When Ba2NaAgCu2O4 in P-1 is calculated with PBE, the lattice constant a is 5.532 Å, the lattice constant b is 6.391 Å and the lattice constant c is 6.794 Å.
We ran r2SCAN on the (100) surface of YSc2In2N5 in C2/m (9.4 Å film) and found that its surface energy is 2.40 J/m2.
We ran AM05 on an In dopant on a Si site (In(Si)) (site 2 of 2) in 4H-silicon carbide (substitution level 1/16) (remark: doubtful: it includes the strain energy of another functional's geometry) and found that its substitution energy is 4.46 eV.
When Zr4CN3 in Pm-3m is calculated with PBEsol, the density is 7.237 g/cm³, the mean distance to the nearest neighbour is 2.290 Å, the lattice constant a is 4.581 Å, the mean distance from N to its 6 nearest neighbours is 2.290 Å and the mean distance from C to its 6 nearest neighbours is 2.290 Å.
We ran r2SCAN on ordered Mg0.4Cd0.2Zn0.4Te in Imm2 and found that its lattice constant a is 4.468 Å, its lattice constant b is 4.473 Å, its lattice constant c is 31.92 Å, its density is 4.840 g/cm³, its mean distance to the nearest neighbour is 2.732 Å and its shortest distance between two atoms is 2.671 Å.
When the tetragonal cesium perrhenate (001) surface in I41/amd (film 11.0 angstroms in thickness) is calculated with r2SCAN, the mean distance to the nearest neighbour is 1.965 Å, the distance between the film's outermost nuclei is 9.303 Å and the shortest distance between two atoms is 1.737 Å.
When SrZrO2 in R3m is calculated with WC (remark: doubtful: it includes the strain energy of another functional's geometry), the formation energy is -2.48 eV/atom.
When the (010) surface of Sc2TiSiO7 in Cm (8.6 Å film) is calculated with PBE, the electron affinity is 2.37 eV.
We ran PBE+D3(BJ) on a 2D sheet of CuC2N2S2 in P-1 (layer count 2) (remark: not the ground state; doubtful) and found that its largest spin moment on one atom is 0.434 μB.
We ran PBE on the MoOS (100) surface in Cmmm (film 13.8 angstroms in thickness) and found that its work function is 4.89 eV.
When a (100)-oriented slab of hafnium oxide (HfO2) (around 9 Å in thickness) is calculated with LDA, the ionization potential is 5.57 eV.
When bulk Cs2NaInCl6 (Fm-3m) is measured, the optical gap is 4.9 eV (powder, UV-vis absorption). When the elpasolite cesium sodium indium chloride (110) surface (film 14.8 angstroms in thickness) is calculated with r2SCAN, the calculated band gap is 3.50 eV.
We ran PBE on the Li2Mg (100) surface in Cmcm (film 9.8 angstroms in thickness) and found that its work function is 3.50 eV.
When a sheet of 2H-NbS2 in P63/mmc (3 layers) is calculated with PBE+D3(BJ), the density of states within about 0.2 eV of the Fermi level is 0.850 states/eV per atom.
We ran PBEsol on the AlBN2 (11-20) surface in P3m1 (film 7.1 angstroms in thickness) and found that its surface energy is 1.22 J/m2.
We ran r2SCAN on WGeSi in I4mm and found that its volume is 14.2 Å³/atom.